Simulation summary

compound  symmetry  case  experiment  method  remark  result
NaGaCr2O4  R3m  -  -  r2SCAN+U  -  E_f -2.06 eV atom⁻¹
VPd5Cu2  P4/mmm  -  -  r²SCAN  -  calculated band-gap energy 0.00 eV
Ta4V13Cr3B16  Pmmm  -  -  r²SCAN  the magnetic order is undecided  net magnetic moment μ 0.03 μB per atom
Be3WMo2N6  P63cm  -  -  r²SCAN  -  shear modulus μ 189 GPa; E 466 GPa
Cu2AgIn3  P21/c  -  -  r²SCAN  -  mass density 8.53 g cm⁻³; energy relative to competing phases 21 meV atom⁻¹; energy of cohesion 3.02 eV atom⁻¹; total density of states (TDOS) at EF 0.26 per eV per atom
MgZnScAlS5  Pm  -  -  optB86b-vdW  -  atomic volume 21.3 Å^3/atom
Ti12Cr12C5  F-43m  -  -  r²SCAN  -  mass density 5.36 g cm⁻³; energy relative to competing phases 162 meV atom⁻¹; energy of cohesion 4.92 eV atom⁻¹; total density of states (TDOS) at EF 0.39 per eV per atom
IrZn4C3  P-3m1  -  -  r²SCAN  -  mass density 7.61 g cm⁻³; energy relative to competing phases 187 meV atom⁻¹; energy of cohesion 4.45 eV atom⁻¹; total density of states (TDOS) at EF 0.18 per eV per atom
LaTiCuSi  Cmcm  spin-unpolarized  -  r²SCAN  -  E_f -0.52 eV atom⁻¹
FeSb3O6  Ia-3  -  -  r2SCAN+U+rVV10  -  net magnetic moment μ 0.00 μB per atom
Cu2FeGa3O8  C2/m  -  -  r2SCAN+U  -  E_f -1.68 eV atom⁻¹
Cu2Be2GeO5  R-3m  -  -  r²SCAN  -  calculated band-gap energy 0.00 eV
Zr2GeO2  Amm2  -  -  r²SCAN  the magnetic order is undecided  net magnetic moment μ 0.05 μB per atom
Sr3Ti2VN6  P21/m  -  -  PBEsol  -  atomic volume 13.9 Å^3/atom
Zn2SiO4  P4122  -  Zn2SiO4 (R-3): volume = 12.46 Å³/atom (diffraction)  r²SCAN  -  atomic volume 9.7 Å^3/atom
(111) β′-Gd2Mo3O12 surface  -  -  -  r²SCAN  -  surface energy per unit area 0.54 J/m2
TaMo2C2  P-3m1  -  -  r²SCAN  -  incompressibility 310 GPa
Zr3MoN5  P2/m  -  -  r²SCAN  -  E_f -1.50 eV atom⁻¹
RbTaS3  P63mc  -  -  HSEsol  -  E_f -1.24 eV atom⁻¹
Cu2MoO5  I41/a  -  -  r2SCANh  -  atomic volume 11.7 Å^3/atom
Cr5AlC4  P63/mmc  -  -  r²SCAN  -  mass density 5.58 g cm⁻³; energy of cohesion 5.15 eV atom⁻¹; total density of states (TDOS) at EF 0.648 per eV per atom
ordered Hf0.5Zr2.5WRe5  R3m  -  -  r²SCAN  -  mass density 15.08 g cm⁻³; energy relative to competing phases 13 meV atom⁻¹; energy of cohesion 7.37 eV atom⁻¹; total density of states (TDOS) at EF 0.96 per eV per atom
YZr3C2O2  R-3m  -  -  r²SCAN  -  mass density 6.66 g cm⁻³; energy relative to competing phases 141 meV atom⁻¹; energy of cohesion 7.25 eV atom⁻¹; total density of states (TDOS) at EF 0.33 per eV per atom
CaFeC2  Amm2  -  -  r²SCAN  -  atomic volume 13.1 Å^3/atom
Au2CSe  P-1  -  -  r2SCAN+rVV10  -  atomic volume 18.1 Å^3/atom
CuTaF6  R-3  -  -  r2SCAN+U  -  atomic volume 14.3 Å^3/atom
InSbO3  Pna21  -  -  r2SCAN+rVV10  -  mass density 6.56 g cm⁻³; energy relative to competing phases 46 meV atom⁻¹; energy of cohesion 4.43 eV atom⁻¹
(10-10) Fe3Co4B3 surface  P63mc  -  -  r²SCAN  -  surface energy per unit area 2.58 J/m2
ScVAsSe2  C2/m  -  -  r2SCAN+rVV10  -  atomic volume 21.2 Å^3/atom
Sc2CoSi2  C2/m  -  -  r²SCAN  the magnetic order is undecided  net magnetic moment μ 0.02 μB per atom
SrCaCrTiO6  P42/n  -  -  r2SCAN+U  -  net magnetic moment μ 0.20 μB per atom
FeF4  Fdd2  -  -  r2SCAN+U  -  energy relative to competing phases 37 meV atom⁻¹